Task: estimate the PBEsol result for Ru2Rh [C2/c] (-1.2% uniaxial strain along [001]).
Answer: density of states within about 0.2 eV of the Fermi level 0.866 states/eV per atom

Task: estimate the r²SCAN result for KTlAl2H8 [Cmmm] (remark: doubtful: it includes the strain energy of another functional's geometry).
Answer: energy of formation -0.09 eV/atom

Q: What does PBE give for InGa3N4 [Pm-3m] (remark: doubtful: it includes the strain energy of another functional's geometry)?
A: The energy of formation is 0.02 eV/atom.

Task: estimate the r²SCAN result for 4H-SiC [P63mc].
Answer: energy relative to the R3m structure -0.05 meV/atom

Q: What does r2SCAN+rVV10 give for WMoSe2Te2 [P3m1] ((0001)-plane biaxial strain: -1%) (remark: doubtful: the k-points may have missed a band edge, or a crossing of bands)?
A: The mean electron mass is 0.44 m_e.

Q: What does rVV10 give for YBaPI2 [P-6m2] (P = 6 GPa)?
A: The volume is 37.2 Å³/atom.

Q: What does PBEsol give for In4GaAlP6 [P3m1]?
A: The theoretical smallest direct gap is 0.498 eV.

Q: What does GW (G₀W₀@PBE) give for cubic perovskite strontium hafnate (P = 3 GPa)?
A: The theoretical band gap is 5.53 eV.
In the lab, SrHfO3 (cubic perovskite, Pm-3m) at ambient pressure shows a band gap of 6.1 eV.

Q: What does rev-vdW-DF2 give for SiI3 [C2/m]?
A: The lowest optical phonon at the zone centre (negative if imaginary) is 21.51 cm⁻¹.

Q: What does LDA give for Pd2Ru2GeSi [P-6m2]?
A: The volume is 13.4 Å³/atom.

Q: What does LDA give for a free-standing 2D crystal of WMoO6?
A: The hole mass (harmonic mean over directions) is 1.163 m_e.

Task: estimate the r2SCAN+D3(BJ) result for MgCd2SnO4 [Amm2] (uniaxial [010] strain of +1%).
Answer: theoretical smallest direct gap 0.892 eV

Q: What does PBE0@PBE give for α-silicon nitride ((0001)-plane biaxial strain: -1.6%)?
A: The theoretical band gap is 7.14 eV.
When unstrained Si3N4 (P31c) is measured, the optical gap is 5.6 eV (powder, diffuse reflectance edge).

Task: estimate the PBE+D3(BJ) result for HfSSe [P3m1].
Answer: lowest optical phonon at the zone centre (negative if imaginary) 108.4 cm⁻¹

Q: What does MACE-MPA-0 (machine-learned potential) give for PdNiSn2 [Pmn21]?
A: The volume is 18.6 Å³/atom.

Task: estimate the PBEsol result for ZrTiO4 (zirconium titanate) [P2/c] ((010)-plane biaxial strain: -1%).
Answer: volume 12.7 Å³/atom